{"compound": "tetragonal LiCuAl2Se4", "space_group": "I-42m", "method": "WC", "electron effective mass m* [m0]": 0.18}
{"compound": "tetragonal Sc3Au2Zn", "space_group": "P4/mmm", "method": "AM05", "heat of formation [eV/atom]": -0.66}
{"compound": "trigonal CaYNi2As2", "space_group": "P-3m1", "method": "r2SCAN meta-GGA", "unit-cell edge length a [Å]": 4.009, "lattice constant c [Å]": 8.065, "mass density [g cm⁻³]": 5.861, "mean nearest-neighbor separation [Å]": 2.560}
{"compound": "rhombohedral Ba2AgAs", "space_group": "R-3m", "system": "cell parameters taken from Ba2AgP", "method": "DD-RSH-CAM", "calculated VBM–CBM gap [eV]": 1.03}
{"compound": "TaW3V4Ge4", "space_group": "I4mm", "method": "r2SCAN meta-GGA", "calculated VBM–CBM gap [eV]": 0.00}
{"compound": "3R-silver gallium oxide", "system": "under uniaxial strain of -3% in the [1-100] direction", "method": "BEEF-vdW", "cell volume per atom [Å3/atom]": 12.5, "measured": "unstrained AgGaO2 (Pna21): volume = 13.59 Å³/atom (293 K, diffraction)"}
{"compound": "tetragonal Fr2AsCl5", "space_group": "I4mm", "method": "r2SCAN meta-GGA", "calculated min. direct gap [eV]": 3.681}
{"compound": "trigonal SrPbSeO6", "space_group": "P312", "system": "cell parameters taken from SrPbTeO6", "method": "DFT (PBEsol)", "remark": "without LO-TO splitting", "maximum zone-center phonon frequency (no LO-TO splitting) [1/cm]": 617}
{"compound": "hexagonal SnFe3Ge2", "space_group": "P6/mmm", "method": "HSE06 hybrid DFT", "lowest zone-centre optic mode frequency (negative when imaginary) [1/cm]": 57.57}
{"compound": "orthorhombic cesium telluride", "space_group": "Pnma", "method": "DFT (PBEsol)", "heat of formation [eV/atom]": -1.03, "measured": "formation enthalpy = -361.42 kJ/mol, or -1.2486 eV/atom (solution calorimetry)"}
{"compound": "LaPbSbO6", "space_group": "P312", "method": "PET-MAD-S 1.6 (machine-learned potential)", "C44 [GPa]": 56.50, "isotropic Poisson ratio (VRH)": 0.321, "isotropic aggregate V_P [km s⁻¹]": 5.263, "polycrystalline transverse sound velocity [km s⁻¹]": 2.703, "Debye temperature Θ_D from the average sound velocity [K]": 366.0}
{"compound": "Na2Li2CaP2", "space_group": "R-3m", "system": "on the lattice of Na2Li2SrP2", "method": "DFT (PBEsol)", "mean nearest-neighbor separation [Å]": 2.753, "average distance from the Ca site to its 14 nearest neighbors [Å]": 3.137}
{"compound": "orthorhombic Y2ScNiCu2Al3", "space_group": "Amm2", "method": "HSE06 hybrid DFT", "DOS near E_F (about ±0.2 eV) [states/eV per atom]": 0.575}
{"compound": "tetragonal LaTi2NiPd", "space_group": "I4mm", "method": "MACE-MPA-0 (machine-learned potential)", "remark": "without LO-TO splitting", "maximum zone-center phonon frequency (no LO-TO splitting) [1/cm]": 210}
{"compound": "rhombohedral Hf2PdN", "space_group": "R-3m", "method": "DFT (PBEsol)", "K_0 [GPa]": 191}
{"compound": "trigonal ZrPtSSe3", "space_group": "P3m1", "method": "HISS+SOC", "calculated min. direct gap [eV]": 1.532}
{"compound": "tetragonal CrPb2", "space_group": "I4/mmm", "method": "DFT-LDA", "remark": "not the ground state", "heat of formation [eV/atom]": 0.50}
{"compound": "Ga2S3", "space_group": "Imm2", "system": "-0.5% biaxial strain in the (001) plane", "method": "PBEsol+D3", "calculated min. direct gap [eV]": 1.464, "measured": "unstrained Ga2S3 (Cc): band gap = 3.4 eV"}
{"compound": "rhombohedral BaCrF6", "space_group": "R-3m", "system": "pressurized to 4 GPa", "method": "DFT-LDA", "magnetic moment [μB/atom]": 0.25}
{"compound": "monoclinic ordered Mo0.5W0.5SSe", "space_group": "Cm", "method": "HSE06 hybrid DFT", "remark": "doubtful: it includes the strain energy of another functional's geometry", "heat of formation [eV/atom]": -0.80}
{"compound": "RbKCsTiOF5", "space_group": "Imm2", "method": "r2SCAN meta-GGA", "remark": "doubtful", "electron effective mass m* [m0]": 8.11}
{"compound": "BSi2As", "space_group": "I-42d", "system": "+1% biaxial strain in the (100) plane", "method": "r2SCAN+SOC", "elastic strain energy [meV per atom]": 2.348, "average of the two in-plane principal stresses (tension taken as positive) [GPa]": 2.285}
{"compound": "monoclinic ordered Mo0.25W0.75C", "space_group": "Cm", "method": "DFT (PBEsol)", "isotropic aggregate V_P [km s⁻¹]": 5.235, "polycrystalline transverse sound velocity [km s⁻¹]": 2.738, "Debye temperature Θ_D from the average sound velocity [K]": 410.9}
{"compound": "tetragonal sodium yttrium oxide", "space_group": "I41/amd", "method": "DFT (PBEsol)", "cell volume per atom [Å3/atom]": 13.4, "measured": "NaYO2 (C2/c): volume = 13.62 Å³/atom (diffraction)"}